Calculated properties

Cu3IBr2 (P-3m1, #164) by GFN1-xTB (tight binding) (remark: without LO-TO splitting) => top optical phonon 159 cm-1
Ga3Al2As4P (R3m, #160) by GGA-PBE (remark: without LO-TO splitting) => top optical phonon 422 cm-1
HgZnTe2 (P-4m2, #115), (110) in-plane biaxial strain of -1.5% by PET-OMat-S (machine-learned potential) (remark: without LO-TO splitting) => top optical phonon 161 cm-1
Cd2SeTe (R3m, #160), (0001) in-plane biaxial strain of -1% by bond-order (force field) (remark: without LO-TO splitting) => top optical phonon 217 cm-1
FeTe (Fm-3m, #225) by GGA-PBEsol (remark: not the ground state; without LO-TO splitting) => top optical phonon 158 cm-1
Mo2Se3Te (P3m1) by DFT-LDA (remark: without LO-TO splitting) => top optical phonon 348 cm-1
rock-salt LaN (Fm-3m, #225) by PET-MAD-S 1.6 (machine-learned potential) (remark: without LO-TO splitting) => top optical phonon 151 cm-1
NbMnCo3Cu3 (P-4m2, #115) by SevenNet-l3i5 (machine-learned potential) (remark: without LO-TO splitting) => top optical phonon 242 cm-1
BiInSe2Te (R3m, #160) by PET-OMAD-S+D3(BJ) (machine-learned potential) (remark: without LO-TO splitting) => top optical phonon 170 cm-1
LaCuOSe (P4/nmm, #129), (001) in-plane biaxial strain of -1% by GGA-PBE (remark: without LO-TO splitting) => top optical phonon 433 cm-1
In3Ga2AlN6 (P3m1) by PET-OMat-S+D3(BJ) (machine-learned potential) (remark: without LO-TO splitting) => top optical phonon 738 cm-1
Lu2O2Se (P-3m1, #164) by GGA-PBEsol (remark: without LO-TO splitting) => top optical phonon 487 cm-1
AuCuBi (P4/nmm, #129) by PET-OMat-S (machine-learned potential) (remark: doubtful: it relaxed to a cell whose proportions differ from the given one's by over 8%; without LO-TO splitting) => top optical phonon 146 cm-1
ZrIrSi2 (Pmn2_1, #31) by PET-OMat-S (machine-learned potential) (remark: without LO-TO splitting) => top optical phonon 369 cm-1
CsAgGe2Cl6 (P4/mmm) by MACE-MPA-0 (machine-learned potential) (remark: without LO-TO splitting) => top optical phonon 270 cm-1
TiN, applied [110]–[001] shear of +3.6% by GFN1-xTB (tight binding) (remark: without LO-TO splitting) => top optical phonon 290 cm-1
Ge3Si (P2/m) by GFN1-xTB (tight binding) (remark: without LO-TO splitting) => top optical phonon 384 cm-1
WMo (Cmmm, #65), uniaxially strained by +1% along [001] by GGA-PBE (remark: without LO-TO splitting) => top optical phonon 235 cm-1
t-HfO2, at 8 GPa by GGA-PBE (remark: without LO-TO splitting) => top optical phonon 682 cm-1; vs lab value: HfO2 (P21/c) at ambient pressure: highest zone-centre phonon 773 cm⁻¹ (Raman scattering)
2H-GaS, (0001) in-plane biaxial strain of +1.5% by DFT-LDA (remark: without LO-TO splitting) => top optical phonon 359 cm-1; vs lab value: unstrained GaS (layered hexagonal, P63/mmc): highest zone-centre phonon 359 cm⁻¹ (Raman spectroscopy)
InCu3O2 (R-3m, #166), at 10 GPa by GGA-PBEsol (remark: without LO-TO splitting) => top optical phonon 610 cm-1
PbSi3C2Ge2 (Pmm2, #25) by GFN1-xTB (tight binding) (remark: without LO-TO splitting) => top optical phonon 832 cm-1
B20 CoSi (P213), +3.6% biaxial strain in the (001) plane by MACE-MPA-0 (machine-learned potential) (remark: without LO-TO splitting) => top optical phonon 397 cm-1; vs lab value: unstrained CoSi (B20 cubic, P213): highest zone-centre phonon 423.4 cm⁻¹ (single crystal, 40 K, inelastic neutron scattering)
CrOI, sheet by MACE-MPA-0 (machine-learned potential) (remark: not the ground state; without LO-TO splitting) => top optical phonon 453 cm-1
Ni4GeSi3 (Pm, #6) by PET-OMat-S (machine-learned potential) (remark: without LO-TO splitting) => top optical phonon 393 cm-1
Zr2CN (P4/mmm, #123), uniaxially strained by +3% along [001] by GGA-PBEsol (remark: without LO-TO splitting) => top optical phonon 530 cm-1
rock-salt NbN by GGA-PBE (remark: without LO-TO splitting) => top optical phonon 375 cm-1
Rb2Sn2O5 (P4/mmm) by SevenNet-l3i5 (machine-learned potential) (remark: without LO-TO splitting) => top optical phonon 676 cm-1
CuO, sheet by DFT-LDA (remark: without LO-TO splitting) => top optical phonon 552 cm-1
8H-ZnS (P6_3mc, #186) by GGA-PBEsol (remark: without LO-TO splitting) => top optical phonon 339 cm-1; vs lab value: ZnS (F-43m): highest zone-centre phonon 276.9 cm⁻¹ (inelastic neutron scattering at room temperature)
Li2TaNbO6 (P4/m, #83) by GGA-PBE (remark: without LO-TO splitting) => top optical phonon 857 cm-1
SnTe, sheet by DFT-LDA (remark: without LO-TO splitting) => top optical phonon 158 cm-1